DFT results

rhombohedral La3MnFeSb3O14 [No. 166] by DFT (PBEsol) -> mean density of states in a window of roughly ±0.4 eV centred on EF 0.254 states/eV per atom, spin polarization around the Fermi energy -25.93 %, maximum site-projected spin moment 4.386 μB, excess enthalpy over a mechanical mixture of R-3m La3Mn2Sb3O14 and R-3m La3Fe2Sb3O14 12.48 meV per atom
tetragonal NbRh5Si [No. 123], Au dopant on a Rh site (11-fold site), 1 out of 20 by r²SCAN+SOC -> mean density of states in a window of roughly ±0.4 eV centred on EF 0.658 states/eV per atom
orthorhombic Rb2PdF3Br [No. 38] by DD-r²SCANH -> theoretical electronic gap between occupied and empty levels 5.104 eV
hexagonal yttrium fluoroselenide (YSeF) [No. 194], Bi dopant on a Se site, 1 out of 18 by r2SCAN meta-GGA -> a 3.981 angstrom, lattice parameter c 8.112 angstrom, average distance from the dopant site to its 12 nearest neighbors 3.147 angstrom, relative change in mean atomic volume 1.393 %
orthorhombic potassium hydrosulfide (KHS) [No. 63], P dopant on a S site, 1 out of 8 by HSE06 hybrid DFT -> a 4.701 angstrom, b-axis lattice constant 7.107 angstrom, lattice parameter c 8.508 angstrom, average nearest-neighbor distance at the doped site 1.430 angstrom, relative change in mean atomic volume 1.713 %
AuAg4, (10-11) film, about 10 Å thick ({733} on the underlying cubic axes), with Li for the outermost Ag by DFT (PBEsol) -> WF 3.84 eV
tetragonal SrMnNiGe2 [No. 119], (100) surface plane, 4.1 Å thick layer by PET-OMat-S (machine-learned potential) -> surface energy σ 0.96 J/m^2
trigonal PbZnS2 [No. 156], neutral Pb vacancy (4-fold site), 32-atom supercell by r²SCAN+D3(BJ) -> average outward relaxation of the first-neighbor shell around the defect -0.044 angstrom, maximum host-atom displacement 0.256 angstrom
monoclinic Ba2ZnNSb [No. 11] by optB88-vdW -> hole effective mass (harmonic mean over directions) 0.224 m0
orthorhombic RhPd14Ag [No. 38], neutral Rh antisite on the Pd site (site 3 of 7), 48-atom supercell by r2SCAN meta-GGA -> average outward relaxation of the first-neighbor shell around the defect -0.015 angstrom, maximum host-atom displacement 0.022 angstrom
orthorhombic Mg3PdCu [No. 63], (100) surface plane, 4.5 Å thick layer by PET-OMat-S (machine-learned potential) -> surface energy σ 0.89 J/m^2
monoclinic bismuth selenide (Bi2Se3) [No. 8] by SevenNet-0+D3(BJ) (machine-learned potential) -> V/N 28.4 Å3/atom [experiment: Bi2Se3 (R-3m): volume = 28.38 Å³/atom (diffraction)]
hexagonal Mg3Pd [No. 185], neutral Pd antisite on the Mg site (site 4 of 4), palladium-rich, 24 atoms/cell by MS-PBEl (remark: doubtful: it includes the strain energy of another functional's geometry) -> formation energy E_f -1.17 eV
BeCdGe2P4 [I-4], Cu substituting for Cd, 1 in 5 by r²SCAN+D3(BJ)-ATM+SOC -> energy of substitution 0.41 eV
ScZrRuGa [P4mm], (110) surface, 6.9 Å film by r2SCAN meta-GGA -> mean density of states in a window of roughly ±0.2 eV centred on EF 0.805 states/eV per atom
Ca5Ag4Zn, film, in (101) orientation,, film thickness ~7 Å, {510}-oriented with respect to the parent cubic axes, Li in place of the outermost Ag by DFT (PBEsol) -> WF 2.86 eV
rhombohedral Pd2Sn4Sb [No. 166], (0001) surface plane, 9.5 Å thick layer by r2SCAN meta-GGA -> WF 4.24 eV
LaCuOTe [P4/nmm], As substituting for Te, 1 in 8 by r2SCAN meta-GGA -> energy of substitution 0.50 eV
SrNbNO2 [P4mm], La substituting for Sr, 1 in 8 by DFT (PBEsol) -> energy of substitution -0.91 eV
tetragonal RhCo8 [No. 139], (100) surface plane, 3.7 Å thick layer by r2SCAN meta-GGA -> surface energy σ 2.57 J/m^2
orthorhombic Ba4Mg4As3PO2 [No. 38] by HSE06 hybrid DFT -> average distance between P and its 8 nearest neighbours 3.040 angstrom
orthorhombic ordered Sr0.5Ca1.5Ge [No. 26] by HSE06 hybrid DFT -> theoretical band-gap energy 0.83 eV
monoclinic NaH2I [No. 11], isolated sheet, N = 2 layers by DFT-LDA -> theoretical band-gap energy 4.62 eV
orthorhombic Ir2Si [No. 62], Ni dopant on a Si site, 1 out of 8 by r2SCAN meta-GGA -> energy of substitution 2.09 eV
monoclinic Ta2Nb5MoAsP7 [No. 8], dopants close together by DFT (PBEsol) -> E(pair) − E(isolated defects) 0.062 eV
monoclinic CrAlSe3 [No. 11] by DFT-LDA (remark: doubtful: the k-points may have missed a band edge, or a crossing of bands) -> theoretical band-gap energy 0.68 eV
LaTeSe2O [P4/nmm] by DFT (PBEsol) -> V/N 23.1 Å3/atom
tin disulfide (SnS2), isolated sheet by HSE06@PBE -> ionisation energy 7.36 eV
MgCdZn4S6 [Cm] by r2SCAN meta-GGA -> shear modulus (VRH average) 28.67 GPa, VRH-averaged elastic modulus E 75.98 GPa, max. Γ phonon freq. (computed cell) 346.7 cm^-1, Voigt-Reuss-Hill Poisson ratio ν_VRH 0.325, longitudinal wave speed cL in a polycrystal 5.316 km/s, transverse wave speed cT in a polycrystalline solid 2.705 km/s
tetragonal MgZn2S3 [No. 119], neutral S vacancy (next to 4 Zn), pure-element reservoirs, 30-atom supercell by PET-MAD-S 1.6 (machine-learned potential) -> formation energy E_f 4.15 eV
hexagonal HfCuZn [No. 189] by r2SCAN meta-GGA -> a 6.794 angstrom, lattice parameter c 3.514 angstrom, theoretical density 10.90 g/cm³, nearest-neighbor distance averaged over all atoms 2.572 angstrom, shortest interatomic distance 2.477 angstrom
tetragonal NdScGe [No. 139] by HSE06 hybrid DFT -> mean density of states in a window of roughly ±0.2 eV centred on EF 0.278 states/eV per atom, spin polarization around the Fermi energy 64.03 %, maximum site-projected spin moment 3.307 μB